Computed values

DFT-LDA gives B1 lanthanum arsenide a volume of 27.9 Å³ per atom. When it is measured, the volume is 28.72 Å³/atom (diffraction).
DFT (PBEsol) predicts that Cs3Br2Cl in P-3m1 has a transverse speed of sound in a polycrystal of 1.460 km/s and an elastic Debye temperature of 145.1 K.
DFT (PBEsol) gives MgZnO2 in P3m1 (+0.75% biaxial strain in the (0001) plane) a volume of 11.9 Å³ per atom.
DFT (PBEsol) gives ordered W0.5Mo0.5Ge0.5Si1.5 in P4mm, No. 99 a resistivity at 300 K of 14.2 μΩ cm.
SCAN gives cubic cadmium telluride ((001) biaxial strain, ε = +3%) an energy relative to the unstrained cell of 7.378 meV/atom and a mean in-plane stress, positive in tension of 1.103 GPa.
DFT-LDA gives rocksalt sodium fluoride in Fm-3m, No. 225 a Poisson's ratio (Hill average) of 0.250, a longitudinal speed of sound in a polycrystal of 6.105 km/s, a transverse speed of sound in a polycrystal of 3.526 km/s and an elastic Debye temperature of 517.5 K. As measured, NaF (Fm-3m) has a Poisson's ratio of 0.24 (single crystal, 300 K, isotropic average of handbook single-crystal elastic constants), a longitudinal speed of sound of 5.66 km/s (rock salt, polycrystal), a transverse speed of sound of 3.34 km/s (rock salt, polycrystal) and a Debye temperature of 491 K.
DFT (PBEsol) gives ordered Ge0.5Si0.5C in P-4m2, No. 115 a bulk modulus of 204 GPa.
DFT (PBEsol) gives Na4ClF3 in Pm-3m, No. 221 a volume of 15.4 Å³ per atom.
optB88-vdW predicts that NaCl-type tin arsenide (at 4.5 GPa) has a volume of 23.8 Å³ per atom.
DFT (PBE) gives rocksalt zirconium nitride a volume of 12.1 Å³ per atom. Experiment gives ZrN (Fm-3m) a volume of 11.99 Å³/atom (diffraction).
WC predicts that wurtzite zinc telluride in P6_3mc, No. 186 has a calculated band gap of 1.28 eV. Experimentally, ZnTe (P63mc) has a band gap of 2.3 eV (nanostructure, micro-photoluminescence of single nanowires at room temperature).
DFT-LDA gives HgY in Pm-3m, No. 221 (in the YZn lattice) a density of states within about 0.2 eV of the Fermi level of 1.132 states/eV per atom and a mean Fermi velocity of 3.533 10⁵ m/s.
DFT (PBEsol) gives CsCl-type RuZr a lattice constant a of 3.232 Å, a density of 9.460 g/cm³, a mean distance to the nearest neighbour of 2.799 Å, a shortest distance from Zr to its first shell of neighbours of 2.799 Å and a longest distance from Zr to its first shell of neighbours of 2.799 Å. As measured, it has a = 3.25 Å (CsCl type).
DFT (PBEsol) gives VCr3 in Fm-3m a density of 7.472 g/cm³, a mean distance to the nearest neighbour of 2.463 Å, a lattice constant a of 5.687 Å, a mean distance from V to its 8 nearest neighbours of 2.463 Å and a mean distance from Cr to its 8 nearest neighbours of 2.463 Å.
PET-OMAD-S (machine-learned potential) predicts that In3GaSb4 in P-43m has a volume of 33.0 Å³ per atom.
rev-vdW-DF2 predicts that D022 tantalum trialuminide has a volume of 15.9 Å³ per atom. Experimentally, it has a volume of 15.75 Å³/atom (293 K, diffraction).
PBE0 predicts that zinc-blende BP in F-43m (-4.5% biaxial strain in the (111) plane) has a calculated band gap of 2.27 eV. In experiments on unstrained BP (F-43m), the band gap is 2.0 eV (300 K).
DFT (PBEsol) gives Ca3GeP in Pm-3m, No. 221 a calculated band gap of 0.00 eV.
r2SCAN meta-GGA predicts that W2Mo in Immm, No. 71 has a volume of 16.2 Å³ per atom.
PET-OMAD-S (machine-learned potential) gives PtSc in R-3m, No. 166 a bulk modulus of 137 GPa.
DFT (PBEsol) gives MoW2TaC4 in Pmm2, No. 25 a density of states within about 0.2 eV of the Fermi level of 0.357 states/eV per atom, a shear modulus (Hill average) of 238.0 GPa, a Young's modulus (Hill average) of 588.5 GPa, a Poisson's ratio (Hill average) of 0.236, a longitudinal speed of sound in a polycrystal of 7.093 km/s and a transverse speed of sound in a polycrystal of 4.168 km/s.
DFT (PBEsol) gives SrMg2N2 in P-3m1 (-0.8% uniaxial strain along [11-20]) a mean transverse strain of 0.183 %.
r2SCAN meta-GGA predicts that NbHfC2 in R-3m, No. 166 has a resistivity times mean free path, ρλ (in the basal plane) of 10.99 10⁻¹⁶ Ω m² and a resistivity times mean free path, ρλ (along c) of 9.951 10⁻¹⁶ Ω m².
GW (G0W0@PBE) gives HgBaO2 in R-3m, No. 166 ((0001) biaxial strain, ε = -1%) a calculated smallest direct gap of 4.463 eV.
GLLB-SC predicts that antifluorite lithium selenide ((001) biaxial strain, ε = +1.5%) has a mean electron effective mass of 0.40 electron masses.
r2SCAN meta-GGA predicts that AuCu3-type YIn3 in Pm-3m (-3% biaxial strain in the (001) plane) has a density of states within about 0.2 eV of the Fermi level of 0.450 states/eV per atom, a Drude plasma energy (mean over directions) of 6.444 eV, a Drude plasma energy (in the basal plane) of 6.673 eV, a Drude plasma energy (along c) of 5.962 eV, a resistivity times mean free path, ρλ (mean over directions) of 11.64 10⁻¹⁶ Ω m² and a resistivity times mean free path, ρλ (in the basal plane) of 10.77 10⁻¹⁶ Ω m².
WC predicts that rock-salt HfN in Fm-3m has a formation energy of -2.14 eV per atom. When it is measured, the formation enthalpy is -1.914 eV/atom (298 K).
MS2 gives NaAsCO in R3m, No. 160 a formation energy of -0.34 eV per atom.
PET-OMAD-S (machine-learned potential) predicts that B2 TlMg (remark: without LO-TO splitting) has a highest zone-center phonon frequency of 151 cm⁻¹.
DFT (PBEsol) gives ZrTaC2 in P4/mmm a volume of 11.7 Å³ per atom.
Stillinger-Weber (force field) gives wurtzite zinc sulfide ((0001) biaxial strain, ε = +1.6%) a volume of 20.0 Å³ per atom. As measured, unstrained ZnS (P63mc) has a volume of 19.81 Å³/atom (diffraction).
DFT-LDA predicts that antifluorite Na2Se in Fm-3m (+2% biaxial strain in the (110) plane) has a volume of 25.4 Å³ per atom. Experimentally, unstrained Na2Se (Fm-3m) has a volume of 26.31 Å³/atom (diffraction).